With r²SCAN, we obtain for BaAl2Te4 in I422 a V/N of 36.1 Å³/atom. Experimentally, BaAl2Te4 (P4/nbm) has a volume of 34.77 Å³/atom (diffraction).
With PBEsol, we obtain for Cu2InGaSe3S in P1 a V/N of 21.9 Å³/atom.
Calculations on Heusler TiFe2Ga with PBEsol yield a V/N of 11.9 Å³/atom. In experiments on it, the volume is 12.54 Å³/atom (diffraction).
Calculations on ordered In0.75Al0.25N in R-3m with optB86b-vdW yield a V/N of 11.7 Å³/atom.